Simulation summary

Formula; Symmetry; System; experiment; Theory; Remark; Result
AuO2Sb; R-3m; -; -; PBE+D3(BJ); doubtful; DOS within ~0.2 eV of E_F 0.059 states/eV per atom
Nb4N; Pm-3m; -; -; PBE; -; DOS within ~0.2 eV of E_F 0.947 states/eV per atom
SbSe4V; P-6m2; -; -; PBE+D3(BJ); -; "DOS within ~0.2 eV of E_F 0.422 states/eV per atom; electron spin polarization in an energy window around E_F -22.37 %; largest atomic spin magnetic moment 0.972 μB"
AuAlO2; R-3m; at 1.5 GPa; -; r2SCAN; doubtful; DOS within ~0.2 eV of E_F 0.030 states/eV per atom
Ge2SbGaTe5; P3m1; -; -; vdW-DF-cx; -; DOS within ~0.2 eV of E_F 0.303 states/eV per atom
RuTi; Pm-3m; in the unit cell of RuAl; -; LDA+SOC; -; "DOS within ~0.2 eV of E_F 0.258 states/eV per atom; average electron speed at the Fermi level 7.778 10⁵ m/s"
Pt3NiGe2Si2; Pm; -; -; PBEsol; -; DOS within ~0.2 eV of E_F 0.292 states/eV per atom
PTa; P-6m2; in the unit cell of MoP; -; LDA; -; "DOS within ~0.2 eV of E_F 0.157 states/eV per atom; average electron speed at the Fermi level 4.668 10⁵ m/s"
Cu3In3Sn2; P4mm; -; -; r2SCAN; -; DOS within ~0.2 eV of E_F 0.377 states/eV per atom
Fe3Co2; Fmmm; +2.25% biaxial strain in the (001) plane; -; LDA; -; "DOS within ~0.2 eV of E_F 1.278 states/eV per atom; electron spin polarization in an energy window around E_F -40.25 %; largest atomic spin magnetic moment 2.449 μB"
WC-type CCr; -; -; -; LDA (VWN); -; "DOS within ~0.2 eV of E_F 0.315 states/eV per atom; average electron speed at the Fermi level 3.826 10⁵ m/s"
ordered Si0.5Ge0.25Sn0.25; R3m; uniaxial strain ∥ [11-20]: -1.5%, transverse dimensions constant; -; PBEsol; -; "DOS within ~0.2 eV of E_F 0.075 states/eV per atom; strain energy E_s 2.167 meV/atom; uniaxial stress σ (positive in tension) -1.828 GPa"
Ag2Au3Sn; C2/m; biaxial ε_∥ = -0.5%, (001) plane; -; r2SCAN; -; "DOS within ~0.2 eV of E_F 0.227 states/eV per atom; strain energy E_s 0.507 meV/atom; average in-plane normal stress (+ tensile, − compressive) -0.980 GPa"
Ru2IrNi; P3m1; -; -; MS2; -; "DOS within ~0.2 eV of E_F 0.940 states/eV per atom; average electron speed at the Fermi level 4.127 10⁵ m/s"
CsP2W2; I4/mmm; -; -; SCAN; doubtful; DOS within ~0.2 eV of E_F 0.138 states/eV per atom
SrSn2Sb2; P-3m1; on the lattice of SrZn2Sb2; -; PBE; -; DOS within ~0.2 eV of E_F 0.397 states/eV per atom
GeSSe3Ti; P3m1; P = 3 GPa; -; rev-vdW-DF2; -; DOS within ~0.2 eV of E_F 0.291 states/eV per atom
MoS3SeTa; P3m1; biaxial ε_∥ = +0.8%, (0001) plane; -; PBEsol; -; DOS within ~0.2 eV of E_F 0.417 states/eV per atom
WSi2; P6/mmm; -; -; PBE; -; "DOS within ~0.2 eV of E_F 0.426 states/eV per atom; total energy with respect to the MoSi2 structure type 674.8 meV/atom"
tetrataenite (FeNi); -; P = 3 GPa; FeNi (alloy, Fm-3m) at ambient pressure: ordered moment 2.6 μB (for Fe, neutron diffuse scattering); PBE; -; "DOS within ~0.2 eV of E_F 0.627 states/eV per atom; average electron speed at the Fermi level 4.615 10⁵ m/s; electron spin polarization in an energy window around E_F -41.29 %; largest atomic spin magnetic moment 2.626 μB"
GeNi2Ru; Fm-3m; -; -; PBE+rVV10L; -; "DOS within ~0.2 eV of E_F 1.321 states/eV per atom; average electron speed at the Fermi level 1.683 10⁵ m/s"
CoMnNi6; Pmm2; +2% [010] uniaxial strain; -; PBE; -; "DOS within ~0.2 eV of E_F 1.169 states/eV per atom; electron spin polarization in an energy window around E_F -56.11 %; largest atomic spin magnetic moment 2.978 μB"
Pd4InBi; P-6m2; -; -; SCAN; -; DOS within ~0.2 eV of E_F 0.498 states/eV per atom
ordered Al0.5Ga0.5As; P4/mmm; -; -; PBE; -; "DOS within ~0.2 eV of E_F 0.497 states/eV per atom; average electron speed at the Fermi level 6.943 10⁵ m/s"
ordered NiGa0.5Al0.5; P4/mmm; -; -; LDA (VWN); -; "DOS within ~0.2 eV of E_F 0.426 states/eV per atom; average electron speed at the Fermi level 6.923 10⁵ m/s"
Mo3NbTa; Cm; -; -; PBEsol; -; DOS within ~0.2 eV of E_F 0.535 states/eV per atom
A15 SiV3; -; -; -; LDA (VWN); -; DOS within ~0.2 eV of E_F 1.555 states/eV per atom
CCo2; Pnnm; biaxial ε_∥ = +3.6%, (001) plane; -; PBEsol; -; DOS within ~0.2 eV of E_F 1.070 states/eV per atom
AsGa2N; P3m1; biaxial ε_∥ = +1%, (10-10) plane; -; PBE; -; "DOS within ~0.2 eV of E_F 0.150 states/eV per atom; strain energy E_s 1.784 meV/atom; average in-plane normal stress (+ tensile, − compressive) 1.627 GPa; average electron speed at the Fermi level 4.422 10⁵ m/s"
PbHgO2; Pmma; on the lattice of PbCdO2; -; LDA; -; DOS within ~0.2 eV of E_F 0.214 states/eV per atom
AgIrMoTa; Pmm2; -; -; LDA; -; "DOS within ~0.2 eV of E_F 0.742 states/eV per atom; average electron speed at the Fermi level 3.657 10⁵ m/s"
AsBiHf3PRu3; P-6; P = 2.5 GPa; -; RPBE; -; DOS within ~0.2 eV of E_F 0.443 states/eV per atom